With rigid-ion Morse (force field), we obtain for ZrSnSi2O8 [Immm, no. 71] a mean atomic volume of 10.3 A^3/atom. Calculations on Mg2SSe [P3m1] (+1% uniaxial strain along [0001]) with DFT-PBEsol yield a mean atomic volume of 24.4 A^3/atom. Calculations on orthorhombic SiS2 [Ibam, no. 72] with PBE+D3(BJ) yield a mean atomic volume of 23.7 A^3/atom. Measurements on it find a volume of 24.65 Å³/atom (diffraction). Calculations on SrNiO2 [Pnma] with DFT-PBEsol yield a mean atomic volume of 12.3 A^3/atom. In the lab, SrNiO2 (Cmcm) shows a volume of 14.34 Å³/atom (diffraction). With DFT-r2SCAN, we obtain for InBi [F-43m, no. 216] a mean atomic volume of 38.6 A^3/atom. As measured, InBi (P4/nmm) has a volume of 29.88 Å³/atom (diffraction). With revPBE+D3(BJ), we obtain for Rb3Ca2Cl7 [I4/mmm] a mean atomic volume of 32.6 A^3/atom. Calculations on In2S2Te [I4/mmm, no. 139] with PET-OMat-S (machine-learned potential) (remark: doubtful: it relaxed to a cell whose proportions differ from the given one's by over 8%) yield a mean atomic volume of 24.6 A^3/atom. Calculations on AgIn2N [P4/mmm, no. 123] with DFT-PBEsol yield a mean atomic volume of 23.9 A^3/atom. With LAK, we obtain for Zr2Ga [I4/mcm, no. 140] a mean atomic volume of 21.3 A^3/atom. In experiments on Zr2Ga (I4/mcm), the volume is 20.39 Å³/atom (diffraction). With DFT (LDA), we obtain for MoSSe [P-6m2, no. 187] (-1% isotropic strain within the (0001) plane) a mean atomic volume of 17.8 A^3/atom. Calculations on Hf5WN6 [P4/mmm, no. 123] with DFT-PBEsol yield a mean atomic volume of 11.1 A^3/atom. With PBE+D3(BJ), we obtain for NbVS2Se2 [P3m1, no. 156] (1.5 GPa) a mean atomic volume of 18.4 A^3/atom. Calculations on BaSrZr2O6 [Pmm2, no. 25] (-1% [100] uniaxial strain) with rigid-ion Morse (force field) (remark: doubtful) yield a mean atomic volume of 14.5 A^3/atom. Calculations on KBiHf2O6 [Pmm2, no. 25] with DFT-PBE yield a mean atomic volume of 14.4 A^3/atom. Calculations on SiC [P3m1, no. 156] (+2.4% isotropic strain within the (10-10) plane) with DFT-PBEsol yield a mean atomic volume of 10.7 A^3/atom. Experimentally, unstrained SiC (24-layer polytype, R3m) has a volume of 10.37 Å³/atom (diffraction). With SevenNet-0 (machine-learned potential), we obtain for ordered ZnS0.5Se0.5 [P3m1, no. 156] (+1% isotropic strain within the (0001) plane) a mean atomic volume of 22.2 A^3/atom. Calculations on TaNb3Se8 [P2/m] (-1.5% uniaxial strain along [100]) with DFT-r2SCAN yield a mean atomic volume of 22.3 A^3/atom. Calculations on Ti3MoCN3 [Amm2, no. 38] with DFT-PBEsol yield a mean atomic volume of 9.6 A^3/atom. Calculations on Co4Ni3Cu [Pmmm, no. 47] (4 GPa) with DFT-PBE yield a mean atomic volume of 10.8 A^3/atom. Calculations on MgTiCl3 [Cmcm] with DFT-PBEsol (remark: doubtful: it relaxed to a cell whose proportions differ from the given one's by over 8%) yield a mean atomic volume of 20.0 A^3/atom. Calculations on CdSnSe2 [P-6m2, no. 187] with rVV10 yield a mean atomic volume of 34.6 A^3/atom. With DFT-PBE, we obtain for Hf2TiC3 [P-3m1] (-1.5% biaxial strain in the (0001) plane) a mean atomic volume of 11.5 A^3/atom. Calculations on PbGeSi2O8 [C2] with DFT-PBEsol yield a mean atomic volume of 15.2 A^3/atom. With DFT-PBE, we obtain for PdNi3GeSi3 [Pm, no. 6] (-2.25% isotropic strain within the (100) plane) a mean atomic volume of 13.1 A^3/atom. Calculations on Zn3TeO6 [R3] (-2.4% biaxial strain in the (0001) plane) with SevenNet-l3i5 (machine-learned potential) yield a mean atomic volume of 10.9 A^3/atom. Experiment gives unstrained Zn3TeO6 (C2/c) a volume of 11.32 Å³/atom (293 K, diffraction). With DFT (LDA), we obtain for CdCl2-type NiCl2 [R-3m, no. 166] a mean atomic volume of 17.8 A^3/atom. As measured, it has a volume of 20.31 Å³/atom (diffraction). With rVV10, we obtain for Cd4S2TeSe [P4mm, no. 99] a mean atomic volume of 25.4 A^3/atom. With DFT-PBE, we obtain for ordered GaP0.5As0.5 [P3m1, no. 156] a mean atomic volume of 22.2 A^3/atom. With PET-MAD-S 1.6 (machine-learned potential), we obtain for ordered Sn0.5Ge2.5N4 [I-4, no. 82] a mean atomic volume of 11.9 A^3/atom. Calculations on B2 CoGa [Pm-3m, no. 221] with DFT-PBE yield a mean atomic volume of 12.0 A^3/atom. As measured, CoGa (Pm-3m) has a volume of 11.98 Å³/atom (diffraction). With SevenNet-l3i5 (machine-learned potential), we obtain for SnTe2O6 [Pa-3] a mean atomic volume of 18.2 A^3/atom. With MACE-MPA-0 (machine-learned potential), we obtain for CoPtPd2Si4 [Pm, no. 6] (+0.75% [001] uniaxial strain) a mean atomic volume of 14.1 A^3/atom.